compound; symmetry; system; method; result; observed
Zr3S; P42/n; (141) surface; r2SCAN; E_surf 1.56 J/m²; -
rhombohedral Ca1 O6 Pb1 Ti2; R3; -; r2SCAN; "rigidity modulus 55 GPa; Young's modulus of elasticity 146 GPa"; -
Bi2Pt2O7; Fd-3m; -; r2SCAN; bulk modulus K 199 GPa; -
chalcopyrite MgSiP2; -; -; diffusion Monte Carlo on cohesion (with LDA's fixed nodes, against r²SCAN+rVV10); cohesive energy correction ΔE_coh from diffusion quantum Monte Carlo -0.19 eV atom⁻¹; -
orthorhombic Co1 Na2 O3; Cmc21; -; r2SCAN; theoretical minimum direct energy gap 1.16 eV; -
hexagonal Fe1 Sb1 V1(10-12) slab; P63/mmc; -; r2SCAN; E_surf 0.87 J/m²; -
monoclinic Au1 Ga1 Se2; Cc; -; r²SCAN+rVV10; "ρ_calc 7.41 g/cm³; energy above the convex hull of competing phases 43 meV/atom; cohesive energy (E_coh) 3.47 eV atom⁻¹"; -
orthorhombic MgGeN2; Pna21; -; HSE06; theoretical bandgap 4.15 eV; MgGeN2 (Pna21): band gap 4.28 eV (film, optical transmittance)